First-principles data

| formula | space group | system | functional | remark | result | experiment |
|---|---|---|---|---|---|---|
| SbSe | Cmce | temperature: 300 | r2SCAN+rVV10 | - | highest principal lattice thermal conductivity (LTC) at room temperature from an r2SCAN phonon BTE calculation 2.22 W/(m·K); average LTC at room temperature excluding isotope scattering, from r2SCAN Boltzmann transport calculations 1.16 W/(m·K); proportion of heat-carrying phonon scattering due to four-phonon interactions in an r2SCAN BTE calculation at room temperature 18.2 %; thermal-conductivity-weighted median phonon mean free path at room temperature from r2SCAN BTE calculations 14.0 nm | - |
| Hf₄O₅N₂ | I4cm | temperature: 300 | r²SCAN | - | highest principal lattice thermal conductivity (LTC) at room temperature from an r2SCAN phonon BTE calculation 6.97 W/(m·K); average LTC at room temperature excluding isotope scattering, from r2SCAN Boltzmann transport calculations 6.82 W/(m·K); proportion of heat-carrying phonon scattering due to four-phonon interactions in an r2SCAN BTE calculation at room temperature 4.8 %; thermal-conductivity-weighted median phonon mean free path at room temperature from r2SCAN BTE calculations 108.9 nm; lattice thermal conductivity κa at room temperature from r2SCAN BTE calculations 6.72 W/(m·K); lattice thermal conductivity along the b axis at room temperature (BTE, r2SCAN) 6.72 W/(m·K) | - |
| Ti₂Nb₃Co₄CuGe₅ | C2 | - | r²SCAN | - | highest principal lattice thermal conductivity (LTC) at room temperature from an r2SCAN phonon BTE calculation 19.41 W/(m·K) | - |
| HgGaAlSiAs₄ | Pc | - | r2SCAN+rVV10 | - | highest principal lattice thermal conductivity (LTC) at room temperature from an r2SCAN phonon BTE calculation 6.40 W/(m·K); lattice thermal conductivity relative to bulk for a grain size of 50 nm at room temperature (dispersion-corrected r2SCAN) 34 % | - |
| ordered In₀.₂Ga₀.₈N | I4̄ | temperature: 300 | r²SCAN | - | highest principal lattice thermal conductivity (LTC) at room temperature from an r2SCAN phonon BTE calculation 81.46 W/(m·K); average LTC at room temperature excluding isotope scattering, from r2SCAN Boltzmann transport calculations 89.87 W/(m·K); proportion of heat-carrying phonon scattering due to four-phonon interactions in an r2SCAN BTE calculation at room temperature 3.9 %; thermal-conductivity-weighted median phonon mean free path at room temperature from r2SCAN BTE calculations 306.4 nm; lattice thermal conductivity κa at room temperature from r2SCAN BTE calculations 81.46 W/(m·K); lattice thermal conductivity along the b axis at room temperature (BTE, r2SCAN) 81.46 W/(m·K) | In0.2Ga0.8N (alloy, P63mc): thermal conductivity = 4.7 W/(m K) (film, doped, 125 nm, along c, 295 K, time-domain thermoreflectance) |
| Tl₃GeTe₃ | R3̄ | temperature: 300 | r2SCAN+rVV10 | - | highest principal lattice thermal conductivity (LTC) at room temperature from an r2SCAN phonon BTE calculation 0.27 W/(m·K); average LTC at room temperature excluding isotope scattering, from r2SCAN Boltzmann transport calculations 0.25 W/(m·K); proportion of heat-carrying phonon scattering due to four-phonon interactions in an r2SCAN BTE calculation at room temperature 15.9 %; thermal-conductivity-weighted median phonon mean free path at room temperature from r2SCAN BTE calculations 8.7 nm; lattice thermal conductivity κa at room temperature from r2SCAN BTE calculations 0.24 W/(m·K); lattice thermal conductivity along the b axis at room temperature (BTE, r2SCAN) 0.24 W/(m·K) | - |
| NaSi₃As₃ | Pbam | temperature: 300 | r2SCAN+rVV10 | - | highest principal lattice thermal conductivity (LTC) at room temperature from an r2SCAN phonon BTE calculation 4.64 W/(m·K); average LTC at room temperature excluding isotope scattering, from r2SCAN Boltzmann transport calculations 2.00 W/(m·K); proportion of heat-carrying phonon scattering due to four-phonon interactions in an r2SCAN BTE calculation at room temperature 19.7 %; thermal-conductivity-weighted median phonon mean free path at room temperature from r2SCAN BTE calculations 11.8 nm; lattice thermal conductivity κa at room temperature from r2SCAN BTE calculations 0.84 W/(m·K); lattice thermal conductivity along the b axis at room temperature (BTE, r2SCAN) 0.42 W/(m·K) | - |
| PbSn2GeTe4 | Pm | - | r2SCAN+rVV10 | - | highest principal lattice thermal conductivity (LTC) at room temperature from an r2SCAN phonon BTE calculation 1.56 W/(m·K) | - |
| Ag₂MgSiTe₄ | I4̄ | temperature: 300 | r2SCAN+rVV10 | - | highest principal lattice thermal conductivity (LTC) at room temperature from an r2SCAN phonon BTE calculation 0.87 W/(m·K); average LTC at room temperature excluding isotope scattering, from r2SCAN Boltzmann transport calculations 0.86 W/(m·K); proportion of heat-carrying phonon scattering due to four-phonon interactions in an r2SCAN BTE calculation at room temperature 27.7 %; thermal-conductivity-weighted median phonon mean free path at room temperature from r2SCAN BTE calculations 33.5 nm; lattice thermal conductivity κa at room temperature from r2SCAN BTE calculations 0.87 W/(m·K); lattice thermal conductivity along the b axis at room temperature (BTE, r2SCAN) 0.87 W/(m·K) | - |
| Li3La2BiTe2O12 | I4122 | temperature: 300 | r²SCAN | - | highest principal lattice thermal conductivity (LTC) at room temperature from an r2SCAN phonon BTE calculation 1.24 W/(m·K); average LTC at room temperature excluding isotope scattering, from r2SCAN Boltzmann transport calculations 1.18 W/(m·K); proportion of heat-carrying phonon scattering due to four-phonon interactions in an r2SCAN BTE calculation at room temperature 15.8 %; thermal-conductivity-weighted median phonon mean free path at room temperature from r2SCAN BTE calculations 12.3 nm; lattice thermal conductivity κa at room temperature from r2SCAN BTE calculations 1.13 W/(m·K); lattice thermal conductivity along the b axis at room temperature (BTE, r2SCAN) 1.13 W/(m·K) | - |
| scandium gallium oxide (ScGaO₃) | P6₃cm | - | r²SCAN | - | highest principal lattice thermal conductivity (LTC) at room temperature from an r2SCAN phonon BTE calculation 13.40 W/(m·K) | - |
| AgIn₂AsTe₂ | I4̄m2 | - | r2SCAN+rVV10 | - | highest principal lattice thermal conductivity (LTC) at room temperature from an r2SCAN phonon BTE calculation 2.31 W/(m·K) | - |
| beryllium hafnium oxide (BeHfO₃) | R3̄c | temperature: 300 | r²SCAN | - | highest principal lattice thermal conductivity (LTC) at room temperature from an r2SCAN phonon BTE calculation 19.11 W/(m·K); average LTC at room temperature excluding isotope scattering, from r2SCAN Boltzmann transport calculations 18.80 W/(m·K); proportion of heat-carrying phonon scattering due to four-phonon interactions in an r2SCAN BTE calculation at room temperature 4.0 %; thermal-conductivity-weighted median phonon mean free path at room temperature from r2SCAN BTE calculations 92.1 nm; lattice thermal conductivity κa at room temperature from r2SCAN BTE calculations 18.47 W/(m·K); lattice thermal conductivity along the b axis at room temperature (BTE, r2SCAN) 18.47 W/(m·K) | - |
| Ag2In2Te3Se | C2 | - | r2SCAN+rVV10 | - | highest principal lattice thermal conductivity (LTC) at room temperature from an r2SCAN phonon BTE calculation 1.16 W/(m·K) | - |
| hexagonal perovskite rubidium magnesium hydride | - | temperature: 300 | r²SCAN | - | highest principal lattice thermal conductivity (LTC) at room temperature from an r2SCAN phonon BTE calculation 7.06 W/(m·K); average LTC at room temperature excluding isotope scattering, from r2SCAN Boltzmann transport calculations 7.19 W/(m·K); proportion of heat-carrying phonon scattering due to four-phonon interactions in an r2SCAN BTE calculation at room temperature 5.0 %; thermal-conductivity-weighted median phonon mean free path at room temperature from r2SCAN BTE calculations 90.9 nm; lattice thermal conductivity κa at room temperature from r2SCAN BTE calculations 6.72 W/(m·K); lattice thermal conductivity along the b axis at room temperature (BTE, r2SCAN) 6.72 W/(m·K) | - |
| aluminum tin telluride (Al₂SnTe) | I4̄2d | - | r2SCAN+rVV10 | - | highest principal lattice thermal conductivity (LTC) at room temperature from an r2SCAN phonon BTE calculation 19.28 W/(m·K) | - |
| GeSiSe₃ | C2/m | - | r2SCAN+rVV10 | - | highest principal lattice thermal conductivity (LTC) at room temperature from an r2SCAN phonon BTE calculation 10.00 W/(m·K) | - |
| cesium niobium oxide (CsNb₃O₈) | P2₁/m | temperature: 300 | r²SCAN | - | highest principal lattice thermal conductivity (LTC) at room temperature from an r2SCAN phonon BTE calculation 1.86 W/(m·K); average LTC at room temperature excluding isotope scattering, from r2SCAN Boltzmann transport calculations 1.28 W/(m·K); proportion of heat-carrying phonon scattering due to four-phonon interactions in an r2SCAN BTE calculation at room temperature 13.6 %; thermal-conductivity-weighted median phonon mean free path at room temperature from r2SCAN BTE calculations 8.1 nm; lattice thermal conductivity κa at room temperature from r2SCAN BTE calculations 0.56 W/(m·K); lattice thermal conductivity along the b axis at room temperature (BTE, r2SCAN) 1.41 W/(m·K) | - |
| scandium oxide fluoride | Pmn2₁ | temperature: 300 | r²SCAN | - | highest principal lattice thermal conductivity (LTC) at room temperature from an r2SCAN phonon BTE calculation 10.13 W/(m·K); average LTC at room temperature excluding isotope scattering, from r2SCAN Boltzmann transport calculations 8.38 W/(m·K); proportion of heat-carrying phonon scattering due to four-phonon interactions in an r2SCAN BTE calculation at room temperature 6.2 %; thermal-conductivity-weighted median phonon mean free path at room temperature from r2SCAN BTE calculations 7.6 nm; lattice thermal conductivity κa at room temperature from r2SCAN BTE calculations 9.23 W/(m·K); lattice thermal conductivity along the b axis at room temperature (BTE, r2SCAN) 5.77 W/(m·K) | - |
| TiGe₃O₈ | Cmmm | temperature: 300 | r²SCAN | - | highest principal lattice thermal conductivity (LTC) at room temperature from an r2SCAN phonon BTE calculation 29.32 W/(m·K); average LTC at room temperature excluding isotope scattering, from r2SCAN Boltzmann transport calculations 24.25 W/(m·K); proportion of heat-carrying phonon scattering due to four-phonon interactions in an r2SCAN BTE calculation at room temperature 4.0 %; thermal-conductivity-weighted median phonon mean free path at room temperature from r2SCAN BTE calculations 45.6 nm; lattice thermal conductivity κa at room temperature from r2SCAN BTE calculations 20.82 W/(m·K); lattice thermal conductivity along the b axis at room temperature (BTE, r2SCAN) 20.66 W/(m·K) | - |
| calcium tantalum niobium oxide (CaTaNbO₄) | Pma2 | temperature: 300 | r²SCAN | - | highest principal lattice thermal conductivity (LTC) at room temperature from an r2SCAN phonon BTE calculation 33.63 W/(m·K); average LTC at room temperature excluding isotope scattering, from r2SCAN Boltzmann transport calculations 24.55 W/(m·K); proportion of heat-carrying phonon scattering due to four-phonon interactions in an r2SCAN BTE calculation at room temperature 2.7 %; thermal-conductivity-weighted median phonon mean free path at room temperature from r2SCAN BTE calculations 75.0 nm; lattice thermal conductivity κa at room temperature from r2SCAN BTE calculations 30.91 W/(m·K); lattice thermal conductivity along the b axis at room temperature (BTE, r2SCAN) 7.56 W/(m·K) | - |
| rubidium lead oxide (Rb₂Pb₂O₃) | I2₁3 | temperature: 300 | r²SCAN | - | highest principal lattice thermal conductivity (LTC) at room temperature from an r2SCAN phonon BTE calculation 1.07 W/(m·K); average LTC at room temperature excluding isotope scattering, from r2SCAN Boltzmann transport calculations 1.10 W/(m·K); proportion of heat-carrying phonon scattering due to four-phonon interactions in an r2SCAN BTE calculation at room temperature 12.6 %; thermal-conductivity-weighted median phonon mean free path at room temperature from r2SCAN BTE calculations 38.7 nm; lattice thermal conductivity κa at room temperature from r2SCAN BTE calculations 1.07 W/(m·K); lattice thermal conductivity along the b axis at room temperature (BTE, r2SCAN) 1.07 W/(m·K) | - |
| beryllium palladium sulfide (BePd₂S₃) | C2/m | - | r²SCAN | - | highest principal lattice thermal conductivity (LTC) at room temperature from an r2SCAN phonon BTE calculation 33.98 W/(m·K); r2SCAN isotope effect P = (κ_pure − κ_nat)/κ_nat on the lattice thermal conductivity at room temperature 5.5 % | - |
| calcite-type chromium(III) borate | - | temperature: 300 | r²SCAN | without scattering by spins | highest principal lattice thermal conductivity (LTC) at room temperature from an r2SCAN phonon BTE calculation 50.75 W/(m·K); average LTC at room temperature excluding isotope scattering, from r2SCAN Boltzmann transport calculations 50.10 W/(m·K); lattice thermal conductivity κa at room temperature from r2SCAN BTE calculations 50.75 W/(m·K); lattice thermal conductivity along the b axis at room temperature (BTE, r2SCAN) 50.75 W/(m·K); r2SCAN BTE lattice thermal conductivity along c at room temperature 45.48 W/(m·K) | - |